DFT results

When monoclinic ordered Ga$_{0.25}$In$_{0.75}$P in Cm, No. 8 is calculated with PBE0, the calculated band gap is 2.15 eV. In the lab, Ga0.25In0.75P (P63mc) shows a band gap of 1.6 eV (nanostructure, 10 K, photoluminescence assigned to band-to-band emission).

When rhombohedral Ag$_{3}$Cu$_{3}$Al$_{2}$ in R$\bar{3}$m, No. 166 (-3.6% biaxial strain parallel to (0001)) is calculated with DFT (PBEsol), the mean atomic volume is 13.6 Å³ per atom.